DFT results

## Ra2SrUO6 (R-3)
r²SCAN results
volume per atom: 18.0 Å^3/atom

## K2CuO3 (Cmc2_1)
r²SCAN results
net spin moment: 0.50 Bohr magnetons per atom

## Mg2(OH)3Cl (Pm)
HSE results
computed minimum direct energy gap: 5.52 eV

## Na4Fe2O5 (P-1)
r²SCAN results
maximum local magnetic moment: 3.46 μ_B
volume magnetization μ_0M: 0.00 T
energy advantage of parallel spin alignment over the best alternative arrangement: -194 meV per magnetic atom

## LiMnNiSn (F-43m)
r²SCAN results
net spin moment: 1.01 Bohr magnetons per atom

## urea (CH4ON2) (P-421m)
GGA-PBE results
volume per atom: 9.9 Å^3/atom
measured: volume 9.11 Å³/atom (293 K, diffraction)

## Ca2CuO2Cl2 (I4/mmm)
HSE results
ΔH_f: -2.17 eV/atom

## Li2Si2O5 (Ccc2)
DD-r²SCANH results
computed E_gap: 9.69 eV